| formula | symmetry | case | measured | method | theoretical E_g [eV] |
|---|---|---|---|---|---|
| Ge2Si3C3 | P3m1 | - | - | HSE | 0.00 |
| gallium aluminum nitride (GaAl3N4) | R3m | - | Al0.75Ga0.25N (alloy, wurtzite, P63mc): band gap 5.25 eV (film, 300 K, deep-UV photoluminescence) | PBE0-1/3 | 5.55 |
| pyrochlore Ti2Lu2O7 | Fd-3m | -0.5% strain applied along the [001] axis | - | r²SCAN | 3.07 |
| PbGeSiN4 | Imma | - | - | M05 | 2.52 |